DFT results

[DFT (PBE)] cubic HfPtSi (F-43m), +1% [001] uniaxial strain: volume per atom = 19.0 Å³/atom; vs lab value: unstrained HfPtSi (Pnma): volume = 15.91 Å³/atom (diffraction)
[HSE06@PBE] h-boron nitride, under biaxial strain of -3% in the (0001) plane: calculated smallest direct gap = 5.096 eV; vs lab value: BN (hexagonal (h-BN), P63/mmc): smallest direct gap = 6.45 eV (film, doped, 300 K, photocurrent excitation spectroscopy)
[MACE-MPA-0 (machine-learned potential)] rhombohedral Pb4Sn3Se7 (R-3m): softest optical mode frequency at q = 0 (negative if unstable) = 23.40 cm-1
[DFT (PBE)] tetragonal ZrPtNiSi2 (I-4m2): elastic modulus C33 = 293.5 GPa, elastic modulus C44 = 74.62 GPa, free-carrier plasma energy averaged over all directions = 4.747 eV, ħω_p,ab = 4.081 eV, ωp ∥ c = 5.856 eV, directionally averaged resistivity–mean free path product = 10.54 10⁻¹⁶ Ω m²
[PW91] bcc sodium: density of states within about 0.2 eV of the Fermi energy = 0.438 states/eV per atom, average Fermi velocity = 11.19 10⁵ m/s, free-carrier plasma energy averaged over all directions = 6.173 eV, directionally averaged resistivity–mean free path product = 14.07 10⁻¹⁶ Ω m²; vs lab value: plasma energy = 5.7 eV (Drude fit to optical data)
[DFT (PBEsol)] Mn3NiN (P4/mmm), -0.5% uniaxial strain along [110]: net magnetic moment μ = 0.91 Bohr magnetons per atom
[PBE+U] tetragonal CsK3V2F12 (P-4m2): volume per atom = 18.1 Å³/atom
[SevenNet-l3i5 (machine-learned potential)] YInN2 (P4/mmm), at 3 GPa: volume per atom = 13.8 Å³/atom